Simulation summary

the RPA on formation and cohesion (on r2SCAN's orbitals) gives orthorhombic BaZn₂O₃ (space group Cmc2₁, no. 36) a formation energy by the RPA of -2.11 eV per atom and a cohesive energy by the RPA of 4.01 eV per atom.
r2SCAN meta-GGA gives a (001)-oriented orthorhombic ZrNiSi₂ surface (space group Cmcm, no. 63) (treated as non-magnetic) a surface energy of 1.6 J/m2.
r2SCAN meta-GGA gives a (112̄0)-oriented rhombohedral ordered ZnSe₀.₂₅S₀.₇₅ surface (space group R3m, no. 160) an ionization potential of 6.2 eV.
r2SCAN meta-GGA gives tetragonal MnCo (space group P4/mmm, no. 123) (remark: the magnetic order is undecided) a magnetic moment of 0.5 μB/atom.
r2SCAN meta-GGA predicts that orthorhombic terbium chromite (space group Pnma, no. 62) has a volume of 11 Å³/atom.
HSE06 hybrid DFT predicts that rhombohedral lead fluorosilicate (space group R3̄, no. 148) has a computed least direct gap of 7.40 eV.
r2SCAN meta-GGA gives tetragonal Cd₂GeSiAs₄ (space group I4̄, no. 82) a volume of 25 Å³/atom.
HSE06+D3 predicts that monoclinic Cu₂Al₂Te₃Se (space group C2, no. 5) has a formation energy of -0.5 eV/atom.
HSE06 hybrid DFT predicts that monoclinic Cs₃FeO₃ (space group P2₁/c, no. 14) has a computed band gap of 3.5 eV.
r2SCAN meta-GGA predicts that pyrochlore Ca₂Ru₂O₇ has a volume of 12 Å³/atom.
r2SCAN meta-GGA predicts that the (100) surface of Tm6Ni2Hg (space group Immm) (no spin) has a work function of 3.0 eV.
the RPA on formation and cohesion (on r2SCAN's orbitals) predicts that tetragonal Hf₂ZrN₄ (space group I4̄2d, no. 122) has a cohesive energy by the RPA of 7.05 eV per atom.
PBEsol+DMFT at 600 K with a fixed double counting, paramagnetic gives cubic YZrFe₄ (space group F4̄3m, no. 216) a paramagnet's gap by DMFT of 0.0 eV, a mass enhancement by DMFT of 2.63, an electronic heat capacity coefficient γ by DMFT, per formula unit of 63.3 mJ/(mol K²), a largest instantaneous local moment along one axis by DMFT of 2.15 μB and a paramagnet's largest lasting local moment along one axis by DMFT of 1.22 μB.
r2SCAN meta-GGA gives tetragonal Mn₂ZnGa (space group P4/mmm, no. 123) a formation energy of -0.2 eV/atom.
r2SCAN meta-GGA gives tetragonal TiAl₂ (space group I4₁/amd, no. 141) a bulk modulus of 118 GPa.
r2SCAN meta-GGA predicts that a (101̄1)-oriented trigonal Ba₃SrSn₂O₆ surface (space group P3̄m1, no. 164) (remark: perhaps lowered by a distortion) has a surface energy of 0.6 J/m2.
r2SCAN meta-GGA gives the (110) surface of Nd2Zr2O7 (space group Fd-3m) a surface energy of 1.2 J/m2.
r2SCANh predicts that Ca4Ge3O10 (space group Cmce) has a computed band gap of 5.4 eV.
a photovoltaic cell's simulation (drift-diffusion, with HSE06's gap and AMSET on r2SCAN+U's bands) gives MgCd4S5 (space group I-4) a cell efficiency under the lamp of 4.717 %, a fill factor under the lamp of 83 %, a short-circuit current per watt under the lamp of 38 mA/W and an open-circuit voltage under the lamp of 1.47 V.
derived from the RPA on formation and cohesion (on r2SCAN's orbitals) gives hexagonal Hf₃GeC₂ (space group P6₃/mmc, no. 194) a heat of formation per weight by the RPA of 0.870 kJ/g.
r2SCAN+U+rVV10 predicts that γ-iron oxyhydroxide (space group Cmc2₁, no. 36) has a largest atomic moment of 3.97 μB, a magnetisation of 0.00 T and a lead of parallel spins over the best other order of -106 meV per magnetic atom. As measured, FeO(OH) (goethite, Pnma) has an ordered moment of 3.8 μB (for Fe). As measured, FeO(OH) (α, goethite, Pnma) has a saturation magnetisation of 0.0025 T (298 K, approximate, weak ferromagnetism of antiferromagnet).
AFQMC on cohesion (with the RPA's size correction) predicts that rhombohedral AlSiTe (space group R3̄m, no. 166) has a cohesive energy by AFQMC of 3.91 eV per atom and a share of the cohesive energy that comes from correlation of 39 %.
r2SCAN meta-GGA gives Ruddlesden-Popper strontium orthotitanate an electronic permittivity by r2SCAN of 4.55. When it is measured, the electronic permittivity is 4.5 (powder, infrared reflectivity fit).
r2SCAN+D4 predicts that Hf2Bi (space group C2/m) has a formation energy of -0.2 eV/atom.